* NiSi (Pmmn), +2.4% biaxial strain in the (100) plane, other dimensions held: PET-MAD-S 1.6 (machine-learned potential) (remark: without LO-TO splitting) highest Γ-point phonon frequency 379 cm⁻¹; vs lab value: NiSi (Pnma): highest zone-centre phonon 398 cm⁻¹ (film, Raman scattering at room temperature)
* rhombohedral ordered Ge0.25Si0.75 (R3m, rhombohedral): GFN1-xTB (tight binding) (remark: without LO-TO splitting) highest Γ-point phonon frequency 442 cm⁻¹; vs lab value: Ge0.25Si0.75 (diamond-type random alloy, Fd-3m): highest zone-centre phonon 502 cm⁻¹ (film, 300 K, Raman scattering)
* rhombohedral Sb2Se3 (R-3m, rhombohedral): PBE+D3(BJ) (remark: without LO-TO splitting) highest Γ-point phonon frequency 207 cm⁻¹; vs lab value: Sb2Se3 (orthorhombic Pbnm, Pnma): highest zone-centre phonon 213.3 cm⁻¹ (single crystal, Raman spectroscopy)
* zinc-blende CdSe (F-43m), at 6 GPa: Stillinger-Weber (force field) (remark: without LO-TO splitting) highest Γ-point phonon frequency 283 cm⁻¹; vs lab value: CdSe (zincblende, F-43m) at ambient pressure: zone-centre TO phonon 169 cm⁻¹ (300 K)
* wurtzite MgS: vdW-DF-cx (remark: without LO-TO splitting) highest Γ-point phonon frequency 337 cm⁻¹; vs lab value: MgS (Fm-3m): highest zone-centre phonon 240 cm⁻¹ (infrared spectroscopy)
* trigonal Cd6S5Se (P3m1, trigonal): PET-MAD-S 1.6 (machine-learned potential) (remark: without LO-TO splitting) highest Γ-point phonon frequency 298 cm⁻¹
* TaRuAgCo (Pmmm): PET-OMat-S (machine-learned potential) (remark: without LO-TO splitting) highest Γ-point phonon frequency 243 cm⁻¹
* monoclinic ordered Ge0.125Si0.875 (Pm, monoclinic), ε_[001] = +1.2%, uniaxial: r²SCAN (remark: without LO-TO splitting) highest Γ-point phonon frequency 504 cm⁻¹
* hexagonal Pd2CuSb (P-6m2, hexagonal): PET-MAD-S 1.6 (machine-learned potential) (remark: without LO-TO splitting) highest Γ-point phonon frequency 214 cm⁻¹
* rhombohedral Ge9Si5 (R3m, rhombohedral): GFN1-xTB (tight binding) (remark: without LO-TO splitting) highest Γ-point phonon frequency 372 cm⁻¹
* monoclinic MgScGaSnN4 (Pm, monoclinic), +1.2% (100) biaxial strain: PBEsol (remark: without LO-TO splitting) highest Γ-point phonon frequency 673 cm⁻¹
* tetragonal TiCoAl2 (I4/mmm, tetragonal): EAM (force field) (remark: doubtful: it relaxed to a cell whose proportions differ from the given one's by over 8%; without LO-TO splitting) highest Γ-point phonon frequency 297 cm⁻¹
* CsCl-type CsBr, +2.4% (110) biaxial strain: PET-OMAD-S (machine-learned potential) (remark: without LO-TO splitting) highest Γ-point phonon frequency 69 cm⁻¹; vs lab value: unstrained CsBr (Pm-3m): highest zone-centre phonon 76.39 cm⁻¹ (measured phonon dispersion)
* Tl (P63/mmc): PBE (remark: doubtful: the k-mesh, or the interpolation on it, may be too coarse; without LO-TO splitting) highest Γ-point phonon frequency 80 cm⁻¹
* orthorhombic GeZr3O8 (C222, orthorhombic), constrained to the HfZr3O8 lattice: MACE-MPA-0+D3(BJ) (machine-learned potential) (remark: without LO-TO splitting) highest Γ-point phonon frequency 701 cm⁻¹
* trigonal ordered Sn0.2Si0.8C (P3m1, trigonal): GFN1-xTB (tight binding) (remark: without LO-TO splitting) highest Γ-point phonon frequency 876 cm⁻¹